- RuAgF6 (space group P-31c): BEEF-vdW net spin moment 0.38 μ_B/atom
- PtCoAl (space group C2/m): r2SCAN net spin moment 0.47 μ_B/atom
- Ca2V2O6F (space group P1): r2SCAN net spin moment 0.00 μ_B/atom
- Cu2MnHfS4 (space group I-42m), (010)-plane biaxial strain: +2%, cell clamped out of plane: PBEsol net spin moment 0.00 μ_B/atom
- MnCo2Ga3 (space group P4/mmm), at 12 GPa: PBEsol net spin moment 0.37 μ_B/atom
- iron (space group Fm-3m): PBEsol (remark: doubtful) net spin moment 0.42 μ_B/atom [measured: Fe (Im-3m): saturation moment per atom 2.219 μB (0 K)]
- vanadyl difluoride (space group Imm2), udud magnetic order: LDA+U net spin moment 0.00 μ_B/atom
- Mg2Ru3O8 (space group C2/m): HSE06 net spin moment 0.31 μ_B/atom
- HfFeH (space group Pmma): HISS net spin moment 0.33 μ_B/atom
- FeCoSi (space group P63/mmc): PBEsol+SOC net spin moment 0.71 μ_B/atom
- V2Cu3Ni3 (space group Pmmm): PBEsol net spin moment 0.63 μ_B/atom
- CrTiNbN3 (space group P3m1), ε_biax = +2.25% in the (10-10) plane: LDA net spin moment 0.37 μ_B/atom
- cesium hexafluororhenate(IV) (space group P-3m1), ε_biax = +1.5% in the (0001) plane: OFR2 net spin moment 0.33 μ_B/atom
- BaGdS2 (space group R-3m), -2.4% biaxial strain in the (0001) plane: PBEsol net spin moment 1.72 μ_B/atom
- HfCo2Sn (space group P42/mmc), spins antiparallel between neighbouring (110) planes: PBEsol (remark: doubtful) net spin moment 0.00 μ_B/atom [measured: HfCo2Sn (Fm-3m): saturation moment per atom 0.5025 μB (polycrystal, SQUID magnetometry)]
- Hf2MoCo6Al3 (space group P4/mmm): r2SCAN (remark: doubtful) net spin moment 0.46 μ_B/atom
- Fe2Ag3Ge (space group P63/mmc): PBEsol net spin moment 0.99 μ_B/atom
- Co7Ni2Cu (space group P3m1): r2SCAN net spin moment 1.39 μ_B/atom
- RbFeO6I (space group P312), at 10 GPa: PBEsol+U+SOC net spin moment 0.22 μ_B/atom
- Co2NiGa (space group P4/mmm): SCAN net spin moment 0.77 μ_B/atom
- TlVS2O8 (space group C2/m): PBEsol net spin moment 0.17 μ_B/atom
- VSe (space group P63/mmc), -2% biaxial strain in the (0001) plane: r2SCAN (remark: not the ground state) net spin moment 1.50 μ_B/atom
- W2MoVTe8 (space group P3m1), ε_biax = +0.75% in the (0001) plane: MS0 net spin moment 0.08 μ_B/atom
- Ni3Fe (space group I4/mmm), fixed Ni3Al cell: MS1 net spin moment 1.29 μ_B/atom [measured: unstrained Ni3Fe (Pm-3m): saturation moment per atom 1.183 μB (magnetic induction)]